Q: What does PET-OMAD-S (machine-learned potential) give for BaMg₂P₂ (Fddd)?
A: The volume per atom is 25.0 Å3/atom.

Task: estimate the HISS+SOC result for TiIr7 (Fm-3m) (+2% biaxial strain in the (001) plane).
Answer: density of electronic states g(E) within roughly 0.2 eV on either side of the Fermi level 0.623 states/eV per atom, E_strain 22.29 meV/atom and mean in-plane stress (negative in compression) 12.43 GPa

Task: estimate the DFT-HSE06 result for TiCrNiAl (F-43m) (remark: without LO-TO splitting).
Answer: highest-frequency Γ mode without LO–TO splitting 319 1/cm

Task: estimate the DFT-r2SCAN result for Al5P4As (I-4m2) (-2.4% uniaxial strain along [100]) (remark: without LO-TO splitting).
Answer: highest-frequency Γ mode without LO–TO splitting 490 1/cm

Task: estimate the MACE-MPA-0 (machine-learned potential) result for Cu5Ag3 (Amm2).
Answer: bulk modulus B_0 108 GPa

Q: What does DFT-PBEsol give for Zn₂Ge₂P₃Bi (C2)?
A: The volume per atom is 22.1 Å3/atom.

Task: estimate the DFT-r2SCAN result for GdAgO (P4/nmm).
Answer: softest optical mode frequency at q = 0 (negative if unstable) 43.21 1/cm

Q: What does rVV10 give for black phosphorus (-2.25% uniaxial deformation along [100], cell otherwise fixed) (remark: without LO-TO splitting)?
A: The highest-frequency Γ mode without LO–TO splitting is 468 1/cm.
Experimentally, unstrained P (orthorhombic A17 black phosphorus, Cmce) has a highest zone-centre phonon of 467 cm⁻¹ (Raman).